Crystal	Symmetry	Case	Theory	Result	experiment
AgMoO2(PO4)	P21/c	-	HSE06	calculated band gap E_g 3.4 eV	-
SnGe2S6	C2/c	119Sn Mössbauer spectrum	r2SCAN+rVV10	tin isomer shift referenced to SnO₂ or CaSnO₃ 1.40 mm/s; QS(Sn) 0.40 mm/s; tin electric field gradient (V_zz) -4.44 ×10²¹ V/m²; η_Q(Sn) 0.72	-
orthorhombic AmCuFrS₃	Cmcm	-	r2SCAN+rVV10	PDOS(E_F) of copper 3d orbitals per eV per atom of Cu 0.31; PDOS(E_F) of americium 6d orbitals per eV per atom of Am 0.077; PDOS(E_F) of americium 5f orbitals per eV per atom of Am 1.13; PDOS(E_F) of sulfur 3p orbitals per eV per atom of S 0.29	-
triclinic C₁₃H₉Fe₂NO₆S	P-1	-	r2SCAN+rVV10 shifted to the HSE06 gap	direct absorption onset at α = 1 μm⁻¹ 3.36 eV; calculated absorption onset relative to the band gap 0.02 eV; direct absorption onset at α = 10 μm⁻¹ 3.38 eV; coefficient of direct absorption for 589 nm light 0.00 per μm; ideal PCE at 0.5 μm absorber thickness (direct transitions only) 1.9 %	-
rhombohedral Cd₄Au₂Ag	R-3m	-	r2SCAN	R at λ = 450 nm 57 %; R at λ = 550 nm 75 %; R at λ = 633 nm 87 %; R at λ = 650 nm 88 %	-
monoclinic MoScSr₂O₆	C2/m	-	r2SCAN+U	E_above_hull 0.0 meV per atom; crystal density 5.30 g/cm^3	-
tetragonal NiAg₂F₆	P4₂/mnm	-	HSE06	calculated smallest valence-to-conduction band separation at the same k-point 1.64 eV	-
orthorhombic HgSe	Pmmn	-	r2SCAN+rVV10	cell volume per atom 28 Å³/atom	HgSe (F-43m): volume 28.15 Å³/atom (diffraction)